{"compound": "MgZnSSe", "space_group": "Pmm2, #25", "method": "PBEsol+D3(BJ)", "calculated band gap [eV]": 1.92}
{"compound": "Al₃NPAs", "space_group": "Imm2, #44", "system": "pressurized to 2.5 GPa", "method": "HSE06", "calculated band gap [eV]": 1.26}
{"compound": "RuAsSe", "space_group": "P2₁/c, #14", "method": "optB88-vdW", "calculated band gap [eV]": 0.62}
{"compound": "Ti₃Pt₂Au", "space_group": "P4/mmm, #123", "method": "PBEsol+SOC", "calculated band gap [eV]": 0.00}
{"compound": "Ba₃SrNb₂O₉", "space_group": "P3̄m1, #164", "system": "uniaxially strained by +3% along [112̄0]", "method": "GW (G₀W₀@HSE06)", "calculated band gap [eV]": 4.86}
{"compound": "CrCu₃", "space_group": "Fm3̄m, #225", "method": "rSCAN", "remark": "not the ground state", "calculated band gap [eV]": 0.00}
{"compound": "AlTlBiAsTe₄", "space_group": "P2/m, #10", "method": "LDA", "calculated band gap [eV]": 0.00}
{"compound": "Ge₃P₄", "space_group": "P4̄3m, #215", "system": "in the unit cell of Si₃P₄", "method": "MS2", "calculated band gap [eV]": 0.25}
{"compound": "Sr₂SeS₂", "space_group": "C2/m, #12", "system": "in the unit cell of Ba₂SeS₂", "method": "M06-2X", "calculated band gap [eV]": 4.25}
{"compound": "IrPtO₄", "space_group": "Cmmm, #65", "method": "r2SCAN", "remark": "doubtful: the cells may be in different spin or electronic states, so their differences needn't come from the stated change", "calculated band gap [eV]": 0.00}
{"compound": "CsPbCO₃F", "space_group": "P6̄m2, #187", "system": "ε_biax = +1.5% in the (0001) plane", "method": "PBEsol0", "calculated band gap [eV]": 5.53, "experiment": "unstrained CsPbCO3F (P-6m2): band gap 4.15 eV"}
{"compound": "SrMgAl", "space_group": "P4/nmm, #129", "method": "HISS", "calculated band gap [eV]": 0.00}
{"compound": "FeAu₇", "space_group": "Fm3̄m, #225", "method": "HSE06", "remark": "not the ground state", "calculated band gap [eV]": 0.00}
{"compound": "Zn₂GeO₄", "space_group": "I4̄2d, #122", "method": "r2SCAN", "calculated band gap [eV]": 2.57, "experiment": "Zn2GeO4 (willemite, R-3): band gap 4.6 eV"}
{"compound": "Pd₃Co₂CuIn₆", "space_group": "R3̄, #148", "method": "PBEsol", "calculated band gap [eV]": 0.00}
{"compound": "Pb₂AlNbO₆", "space_group": "P4/mmm, #123", "method": "DD-PBE0", "calculated band gap [eV]": 1.89}